DFT results

Within PBE+D3, hexagonal ordered Sn₀.₅Ge₀.₅ (101̄0) (P6₃mc, No. 186) (7.5 Å film, hydrogen-capped) is found to have an electron affinity of 3.58 eV.
hexagonal Y₂ScAlO₆ (112̄0) (P6̄m2, No. 187) (7.0 Å film) was studied in WC (remark: doubtful: it includes the strain energy of another functional's geometry), where its surface formation energy equals 1.23 J/m².
Within revTPSS, tetragonal ordered Ba₀.₅Sr₀.₅Hf₀.₅Zr₀.₅O₃ (100) (I4̄, No. 82) (11.7 Å film) is found to have an ionization energy of 5.76 eV.
Within HSE06, rhombohedral GeSb₂Se₂Te₂ (R3m, No. 160) is found to have a calculated minimum direct band gap of 0.651 eV.
tetragonal Na₂MgS₂ (P4̄m2, No. 115) was studied in PBEsol, where its lattice parameter a equals 4.388 Å, its c-axis lattice parameter equals 6.378 Å, its D_calc equals 1.817 g/cm^3, its mean nearest-neighbour (NN) spacing equals 2.633 Å and its average distance between S and its 6 nearest neighbours equals 2.672 Å.
In2AlP2As (P3m1) was studied in PBEsol+D3, where its calculated bandgap equals 0.76 eV.
Within PBE, tetragonal TiRuO₄ (100) (P4̄2₁m, No. 113) (7.0 Å film) is found to have a mean nearest-neighbour (NN) spacing of 1.874 Å, a vertical distance between the film's topmost and bottommost nuclei of 6.789 Å and a shortest interatomic distance of 1.805 Å.
Within PBEsol, Ca_{Sn}⁰ in tetragonal CaHfAg₂Sn₄ (P4/mmm, No. 123) (32-atom cell) is found to have an average nearest-neighbor outward relaxation at the defect site of 0.035 Å and a largest displacement of a host atom of 0.231 Å.
tetragonal strontium titanate (I4/mcm, No. 140) was studied in r2SCAN, where its V/N equals 12.0 Å³ per atom. Experimentally, SrTiO3 (I4/mcm) has a volume of 11.84 Å³/atom (diffraction).
Within PBEsol, orthorhombic TiVNb₂O₈ (C222, No. 21) is found to have a V/N of 12.0 Å³ per atom.
The (101) surface of MoNi (P4/nmm) (10.9 Å film) was studied in PBEsol, where its vacuum work function equals 4.93 eV.
Within LDA, monoclinic Ge₂BiSbTe₄Se (Cm, No. 8) (remark: doubtful: the cell and its end members may not have kept one structure) is found to have an E_mix (ref. Ge₂BiSbTe₅ and Ge₂BiSbSe₅, both Cm) of 1.749 meV/atom.
The (100) surface of GaAl4P5 (I-4) (13.0 Å film) was studied in HSE06@PBE, where its calculated bandgap equals 1.45 eV.
TiPd2Zn (P4/mmm) was studied in PBEsol, where its V/N equals 14.6 Å³ per atom.
A neutral N vacancy (next to 5 Hf and 1 Zr) in Hf3ZrN4 (P4/mmm) (32-atom cell, from the pure elements) was studied in PET-OMat-S (machine-learned potential), where its energy of formation equals 3.37 eV.
Within PBEsol, Ti substituting for Mo in Ta2W2Mo (R3m) (1 in 7) is found to have a substitution energy of 0.38 eV.
A two-dimensional crystal of monoclinic ordered MoS₁.₅Se₀.₅ (Cm, No. 8) (1 layer) was studied in PET-OMat-S+D3(BJ) (machine-learned potential), where its energy of cleavage equals 0.52 J/m².
Within HSE06@PBE, the (010) surface of GaAl4As5 (Cm) (6.0 Å film) is found to have an electron affinity of 4.70 eV.
orthorhombic ordered Sn₀.₅Ge₀.₂₅Si₀.₂₅O₂ (Cmm2, No. 35) was studied in r2SCAN, where its calculated max. energy gap near EF equals 1.857 eV and its calculated electronic gap between occupied and empty levels equals 1.857 eV.
Within PBEsol, Alᵢ⁰ in monoclinic ordered In₀.₅Ga₀.₂₅Al₀.₂₅Sb (Pm, No. 6) (32-atom cell, from the pure elements) (remark: doubtful) is found to have an energy of formation of 1.02 eV.
Within PBEsol, bcc molybdenum (111) (6.3 Å film) is found to have a vacuum work function of 4.01 eV. Measurements on it find a work function of 4.36 eV (bcc, single crystal, (111) face).
Within HSE06@PBE, the (100) surface of beta-Ga2O3 (C2/m) (17.9 Å film) is found to have an ionization energy of 8.39 eV.
Ti_{W}⁰ in trigonal TiWCu (P3m1, No. 156) (27-atom cell) was studied in PBE, where its average nearest-neighbor outward relaxation at the defect site equals 0.004 Å and its largest displacement of a host atom equals 0.068 Å.
Within PBEsol, tetragonal Hf₄N₃ (100) (I4/mmm, No. 139) (11.2 Å film) is found to have a surface formation energy of 1.80 J/m².
Within rev-vdW-DF2, Cr_{Ta}⁰ in hexagonal CrTaS₄ (P6̄m2, No. 187) (24-atom cell, from the pure elements) is found to have an energy of formation of 0.93 eV.
Within r2SCAN, h-magnesium oxide (0001) (P6₃/mmc, No. 194) (6.3 Å film) is found to have an ionization energy of 5.83 eV. Measurements on MgO (Fm-3m) find an ionisation energy of 9.1 eV (UPS).
Within PET-OMat-S (machine-learned potential), orthorhombic W₃GeSi₅ (Fmm2, No. 42) is found to have a frequency of the lowest Γ-point optical mode (negative values denote imaginary frequencies) of 121.8 cm⁻¹.
rhombohedral ZnInAlO₄ (112̄0) (R3m, No. 160) (6.6 Å film) was studied in HSE06, where its ionization energy equals 7.20 eV.
A (110) film of RuFe (about 8 Å thick, with Ni for the outermost Ru) was studied in LDA, where its total magnetic moment per atom equals 1.76 μB/atom.
GaAlSb2 (Cm) was studied in HSE06@PBE, where its calculated max. energy gap near EF equals 1.060 eV and its calculated electronic gap between occupied and empty levels equals 1.060 eV.
Within PBEsol, rhombohedral ordered LiTa₀.₅Nb₀.₅O₃ (112̄0) (R3̄, No. 148) (5.2 Å film) is found to have a mean nearest-neighbour (NN) spacing of 1.867 Å, a vertical distance between the film's topmost and bottommost nuclei of 5.513 Å and a shortest interatomic distance of 1.776 Å.
The (110) surface of anatase TiO2 (I41/amd) (6.7 Å film) was studied in PBE, where its mean nearest-neighbour (NN) spacing equals 1.858 Å, its vertical distance between the film's topmost and bottommost nuclei equals 5.631 Å and its shortest interatomic distance equals 1.795 Å.